## ZnCuCs6Cl10 (space group I-42m, no. 121)
DFT (PBEsol) results
crystal density: 3.566 g cm⁻³
mean NN distance: 2.776 angstrom
lattice constant a: 9.103 angstrom
c-axis lattice parameter: 14.40 angstrom
average nearest-neighbor distance at the 4-coordinate Cu site: 2.232 angstrom

## MoNaC3 (space group Pm-3m, no. 221)
DFT-LDA results
crystal density: 3.854 g cm⁻³
mean NN distance: 2.197 angstrom
lattice constant a: 4.057 angstrom
average nearest-neighbor distance at the 2-coordinate C site: 2.029 angstrom

## rhombohedral LaGaO3 (space group R-3c), started as R-3c
DFT (PBE) results
crystal density: 6.992 g cm⁻³
mean NN distance: 2.087 angstrom
lattice constant a: 5.600 angstrom
c-axis lattice parameter: 13.46 angstrom
minimum pair distance r_min around Ga sites: 2.006 angstrom
measured: a = 5.543, c = 13.433 Å (diffraction); LaGaO3 (perovskite, Pnma): density = 7.208 g/cm³ (from unit-cell volume)

## GeC7 (space group P-43m, no. 215), -0.5% biaxial strain parallel to (001)
DFT (PBE) results
crystal density: 4.526 g cm⁻³
mean NN distance: 1.651 angstrom
shortest Ge–neighbor distance in the first coordination shell: 1.821 angstrom
d_max from Ge to its first coordination shell: 1.821 angstrom
lattice strain Δd/d_0 of the (001) planes: 0.214 %